Calculated properties

According to rev-vdW-DF2, arsenic(V) chloride (space group Pmmn, No. 59) has an atomic volume of 27.9 Å³/atom. At the r2SCAN+rVV10 level, Cd1 Li2 Zn1 (space group F-43m, No. 216) shows an atomic volume of 16.1 Å³/atom. According to DFT-r2SCAN, Hf1 N2 Ti1 (space group R-3m, No. 166) has an atomic volume of 10.6 Å³/atom. At the r2SCAN+rVV10 level, indium telluride chloride (space group P2_1/c, No. 14) shows an atomic volume of 30.9 Å³/atom. At the DFT-r2SCAN level, Ag1 Pb1 Yb1 (space group P-62m, No. 189) shows an atomic volume of 25.1 Å³/atom. According to DFT-PBE, La2RuAl3 (space group R-3m) has an atomic volume of 21.0 Å³/atom. According to r2SCAN+rVV10, C2 N7 Na5 (space group Cm, No. 8) has an atomic volume of 13.5 Å³/atom. According to DFT-r2SCAN, NaPb3Bi (space group I4mm) has an atomic volume of 30.4 Å³/atom. At the r2SCAN+rVV10 level, Co1 P1 Rb1 (space group P4/nmm, No. 129) shows an atomic volume of 26.3 Å³/atom. At the DFT-r2SCAN level, Bi2 Na3 Y1 (space group P-3m1, No. 164) shows an atomic volume of 27.9 Å³/atom. At the DFT-HSE06 level, strontium zincate (space group Pnma, No. 62) shows an atomic volume of 13.8 Å³/atom. Experiment gives SrZnO2 (Pnma) a volume of 13.90 Å³/atom (diffraction). According to r2SCAN+U, elpasolite K2NaVF6 has an atomic volume of 14.3 Å³/atom.